Calculated properties

| compound | symmetry | case | observed | theory | remark | result |
|---|---|---|---|---|---|---|
| CaSnSe2 | R-3m | - | - | revTPSS | - | theoretical minimum direct band gap 1.041 eV |
| Pb2TiSnO6 | P4mm | -1% uniaxial strain along [110] | - | r²SCAN+rVV10 | - | theoretical minimum direct band gap 2.764 eV |
| Zn6SeTe5 | P3m1, no. 156 | under uniaxial strain of +2% in the [1-100] direction, other dimensions fixed | - | GGA-PBEsol | - | mean nearest-neighbour distance 2.594 Å; minimum first-shell coordination distance d_min of Te 2.626 Å; maximum first-shell bond length around tellurium 2.647 Å |
| orthorhombic tridymite (SiO2) | C2221 | - | volume 15.08 Å³/atom (diffraction) | MACE-MPA-0 (machine-learned potential) | - | cell volume per atom 15.8 Å³ per atom |
| SrZn2Sb2 | P-3m1 | +3% uniaxial strain along [11-20], other dimensions held | - | RPBE | - | strain energy per atom 5.919 meV per atom; uniaxial stress (tension positive) 2.092 GPa |
| ordered InSe0.5S0.5 | - | 2D form | - | revPBE+D3(BJ) | doubtful | ionization potential 6.26 eV |
| Hf2TiSiO8 | Cmm2, no. 35 | - | - | GGA-PBE | doubtful | effective mass of electrons 1.50 m_0 |
| GeSb2Se2Te2 | - | 2D form | - | HSE06@PBE | - | theoretical band-gap energy 0.95 eV |
| HfZr2O6 | P-3m1 | - | - | GGA-PBE | - | effective mass of electrons 0.91 m_0 |
| ScAlN2 | P-3m1 | - | - | LDA | doubtful: it includes the strain energy of another functional's geometry | formation energy -2.12 eV per atom |
| ordered TiSi0.5Ge0.5 | C2/m, no. 12 | - | - | GGA-PBE | - | formation energy -0.50 eV per atom |
| barium sulfide (BaS) | Fm-3m, no. 225 | constrained to the PbS lattice | unstrained BaS (6-coordinated): bulk modulus 55.1 GPa | GGA-PBE | - | bulk elastic modulus 96 GPa |
| BaVP2O8 | C2/c, no. 15 | - | - | PBE+U | - | cell volume per atom 14.2 Å³ per atom |
| monoclinic nickel tungstate | - | uniaxial strain ε = -2.4% along [001] | - | r²SCAN | - | magnetic moment 0.33 μB/atom |
| ordered Ge0.5Si0.5O2 | F-43m, no. 216 | constrained to the HfSiO4 lattice | - | HSE06@PBE | - | theoretical minimum direct band gap 3.191 eV |
| CaCoNiAs2 | I-4m2, no. 119 | (110) biaxial strain, ε = +1% | - | MACE-MPA-0 (machine-learned potential) | - | strain energy per atom 0.882 meV per atom; average in-plane stress (σxx + σyy)/2 (tensile > 0) 0.819 GPa |